## NiPS3 in No. 12
r2SCAN+rVV10 results
largest atomic moment: 1.39 μB
magnetisation: 0.00 T
lead of parallel spins over the best other order: -56 meV per magnetic atom
measured: ordered moment = 1.05 μB (monoclinic layered honeycomb, for Ni, quoted from earlier experiment)

## Fe7Be2 in R-3
r²SCAN results
net moment: 1.85 μB/atom

## Cl6MnTc in No. 149
r2SCAN+U results
energy of formation: -1.25 eV/atom

## ScNi3Be2 in P6/mmm
r²SCAN results
energy of formation: -0.45 eV/atom

## τ-AlMn
PBE results
largest atomic moment: 2.33 μB
magnetisation: 1.03 T
size of the spin polarisation at Fermi level: 36 %
lead of parallel spins over the best other order: 3 meV per magnetic atom
measured: AlMn (phase not stated): saturation magnetisation = 0.73 T; AlMn (τ, P4/mmm): ordered moment = 1.94 μB (for Mn)

## Mg3Sb2 in P42/nmc
diffusion Monte Carlo on cohesion (with LDA's fixed nodes) results
cohesive energy by diffusion Monte Carlo: 2.46 eV per atom

## CuF8V in No. 13
r2SCAN+U results
energy of formation: -2.32 eV/atom

## ytterbium iron garnet (Fe5O12Yb3)
r2SCAN+U results
remark: the magnetic order is undecided
net moment: 0.10 μB/atom
measured: saturation moment per atom = 0.00345 μB (garnet, 0 K)

## AsNiSc in No. 186
r²SCAN results
volume: 15.9 Å³/atom

## Rb2CoPdF6 in Fm-3m
r2SCANh results
net moment: 0.10 μB/atom

## B2Be2Na4O7 in No. 5
r²SCAN results
density: 2.72 g/cm³
energy above competing phases: 33 meV/atom
cohesive energy: 5.37 eV/atom

## MnNp2O6 in No. 71
r2SCAN+U results
largest atomic moment: 4.33 μB
magnetisation: 0.00 T
lead of parallel spins over the best other order: -36 meV per magnetic atom